## LiTaWO6 [R3]
r²SCAN, for one domain at 0 K results
absolute c-axis piezoelectric strain coefficient d33: 9.5 pC/N

## Mg2GeP2Se [I-4m2]
r²SCAN+rVV10 results
ρ_calc: 3.14 g cm⁻³
E_compound − E_competing phases: 79 meV per atom
cohesive energy Ec: 3.59 eV atom⁻¹

## AgI [P63mc]
HSE06 with spin-orbit coupling results
calculated energy gap: 2.2 eV
experiment: AgI (phase not stated): band gap 2.8 eV (direct)

## FeCo2 [I4/mmm]
r2SCAN results
average volume per atom: 11 Å^3/atom

## MgCu2Ge [Pnma]
r2SCAN results
formation energy from the elements: -0.1 eV atom⁻¹

## GaSe [P-6m2], gap: HSE06, wavelength: 589, thickness: 500
HSE06 (with r²SCAN's spin-orbit coupling added) results
calculated fundamental gap including spin–orbit effects: 1.83 eV
calculated direct–fundamental bandgap difference ΔEg with spin-orbit coupling (SOC): 0.00 eV
experiment: band gap 1.99 eV (band-edge photoluminescence peak)

## BaGe2O5 [Cmce]
r2SCAN results
ρ_calc: 6.13 g cm⁻³
E_compound − E_competing phases: 29 meV per atom
cohesive energy Ec: 5.24 eV atom⁻¹

## LaTcO5 [I41/amd]
r2SCAN results
compression modulus: 25 GPa

## Pb4Lu2O7 [P21]
r²SCAN with independent particles and HSE06's gap, at long wavelengths results
zero-frequency birefringence at the independent-particle level: 0.021
independent-particle refractive index in the long-wavelength limit: 2.22

## Cu2Ge2AsP3 [Pmn21]
r2SCAN results
net magnetic moment μ: 0.0 μB per atom

## PdCuBe4 [F-43m]
r2SCAN results
average volume per atom: 9 Å^3/atom

## Ba4Bi3O11 [Amm2]
r2SCAN results
formation energy from the elements: -1.9 eV atom⁻¹

## Na14Cu7Ti5Sn2O28 [P2/m]
HSE06, on the structure from r²SCAN+U, of the electrons alone, at long wavelengths results
linear birefringence: 0.393
refractive index n: 1.963

## ScNb5C6 [C2/m], spin-orbit: if heavy
isotropic Eliashberg theory in r²SCAN results
Tc (iso. Eliashberg, r2SCAN, incl. any SOC correction): 7.9 K

## Pd5CuZn3 [I4mm], spin-orbit: if heavy
r2SCAN results
300 K resistivity of 8-nm-wide square nanowires from r2SCAN, corrected for spin-orbit interaction where applicable: 22.8 μΩ·cm

## Li5Cu(PO4)2 [Pm]
r²SCAN+U results
average volume per atom: 10 Å^3/atom